Ge3Si3N8 (space group #166); revPBE; cell volume per atom 9.4 Å³ per atom
TaNbW2Mo2 (space group Amm2); SevenNet-0 (machine-learned potential); cell volume per atom 16.7 Å³ per atom
PtCuAl4 (space group #166); DFT-PBEsol; cell volume per atom 16.4 Å³ per atom
Hf3Zr2TiN6 (space group #12); MACE-MPA-0 (machine-learned potential); cell volume per atom 11.6 Å³ per atom
Bi4Se5S (space group Pm); r2SCAN+D4; cell volume per atom 28.9 Å³ per atom
wurtzite AlN (space group P63mc); MACE-MPA-0 (machine-learned potential); cell volume per atom 10.7 Å³ per atom [measured: volume = 10.43 Å³/atom (diffraction)]
hcp Pb; MEAM (force field); cell volume per atom 30.3 Å³ per atom [measured: volume = 29.31 Å³/atom (diffraction)]
beta-quartz SiO2; DFT-PBEsol; cell volume per atom 13.9 Å³ per atom [measured: volume = 13.23 Å³/atom (diffraction)]